First-principles data

PBE+D3(BJ) gives Cu2SbBr (P3m1) (under an applied pressure of 0.5 GPa) a lattice parameter a of 3.988 Å, a lattice parameter c of 20.03 Å, a ρ of 5.936 g/cm3, an average nearest-neighbour interatomic distance of 2.454 Å, a shortest Cu–neighbor distance in the first coordination shell of 2.376 Å and a longest Cu bond length in the first coordination shell of 2.989 Å.
PBEsol predicts that sodium metasilicate (Na2SiO3) (Cmc2_1) (-2.4% (010) biaxial strain) has a lattice parameter a of 10.29 Å, a length of lattice vector b of 6.219 Å, a lattice parameter c of 4.704 Å, a ρ of 2.692 g/cm3, an average nearest-neighbour interatomic distance of 1.835 Å and a shortest Si–neighbor distance in the first coordination shell of 1.609 Å. Experimentally, Na2SiO3 (Cmc21) has a = 10.43, b = 6.02, c = 4.81 Å (diffraction, on the paper's own axes). Experimentally, unstrained Na2SiO3 (Cmc21) has a density of 2.614 g/cm³.